tetragonal Nb2MnRu3 in P4/mmm / PET-OMat-S (machine-learned potential) (remark: not the ground state) / compression modulus: 204 GPa
orthorhombic Ti2Pt3 in Cmcm / PET-MAD-S 1.6 (machine-learned potential) / compression modulus: 171 GPa
body-centered tetragonal NbO2 in I41/a / GGA-PBEsol / compression modulus: 231 GPa [measured: bulk modulus = 235 GPa]
trigonal YZrSbO6 in P312 / SevenNet-l3i5 (machine-learned potential) / compression modulus: 136 GPa
cubic Y2Si2O7 in Fd-3m / MACE-MPA-0 (machine-learned potential) / compression modulus: 224 GPa [measured: Y2Si2O7 (γ, P21/c): bulk modulus = 112 GPa (ceramic)]
orthorhombic ordered Cd0.5Hg0.5S0.5Se0.5 in Ima2 / Stillinger-Weber (force field) / compression modulus: 58 GPa
inverse spinel MgFe2O4 in Imma / rigid-ion Morse (force field) / compression modulus: 193 GPa [measured: MgFe2O4 (inverse spinel, Fd-3m): bulk modulus = 182 GPa (powder)]
tetragonal YSb2O4Cl in P4/mmm / GGA-PBEsol / compression modulus: 86 GPa
trigonal In3Ga2BSb6 in P3m1 / PET-OMAD-S (machine-learned potential) / compression modulus: 48 GPa
orthorhombic PdIn in Cmcm / PET-MAD-S 1.6 (machine-learned potential) / compression modulus: 104 GPa
trigonal Ba3Mg2Cu2Bi4 in P-3m1 / r²SCAN / compression modulus: 40 GPa
V2Se3SH2 in Cm / PET-OMAD-S+D3(BJ) (machine-learned potential) / compression modulus: 75 GPa
Sc8ZrP6 in R-3, at 1.5 GPa / r²SCAN / compression modulus: 79 GPa
Pd12CuSn3 in P4/mmm / MACE-MPA-0 (machine-learned potential) / compression modulus: 141 GPa
monoclinic RbCrSe2 in C2/c / SevenNet-0 (machine-learned potential) / compression modulus: 11 GPa
orthorhombic ZnGaSnBi3 in Imm2 / r²SCAN / compression modulus: 41 GPa
monoclinic Sr2Au6Sn in C2/m / PET-OMat-S (machine-learned potential) / compression modulus: 64 GPa
cubic TiTcNiAl in F-43m, in the unit cell of TiTcPtAl / GGA-PBEsol / compression modulus: 145 GPa
rhombohedral Sc3AlO6 in R3 / SevenNet-l3i5 (machine-learned potential) / compression modulus: 178 GPa
tetragonal Mg5NiIn in P4/mmm / MACE-MPA-0 (machine-learned potential) / compression modulus: 43 GPa
Co7Cu in Fm-3m, on the lattice of Pd7Cu / GGA-PBEsol / compression modulus: 29 GPa
tetragonal ordered Zr0.5Ti0.5SnSe in P4mm / r²SCAN / compression modulus: 98 GPa
tetragonal Ta3Ir2 in P4/mmm / PET-OMAD-S (machine-learned potential) / compression modulus: 248 GPa
monoclinic Ti2HfMoC4 in C2/m, in the unit cell of Ti2VMoC4 / PET-OMat-S (machine-learned potential) / compression modulus: 382 GPa
tetragonal Au6Si in P4/mmm / GGA-PBEsol / compression modulus: 159 GPa
tetragonal Hf3PdNi2 in P4/mmm / MACE-MPA-0 (machine-learned potential) / compression modulus: 139 GPa
HfWZr2Si4 in Pmm2, on the lattice of HfWTi2Si4 / GGA-PBEsol / compression modulus: 218 GPa
tetragonal NiV2Si2 in P4/mbm / SevenNet-0 (machine-learned potential) / compression modulus: 209 GPa
orthorhombic Ti5In3 in Cmmm / r²SCAN / compression modulus: 108 GPa
trigonal ordered Hf0.75Ti0.25S0.5Se1.5 in P3m1 / MACE-MPA-0+D3(BJ) (machine-learned potential) / compression modulus: 33 GPa
hexagonal W3Co2Al3 in P-62m, in the unit cell of Ti3Co2Al3 / r²SCAN / compression modulus: 196 GPa
Mg2SiSe4 in Fd-3m / r²SCAN / compression modulus: 67 GPa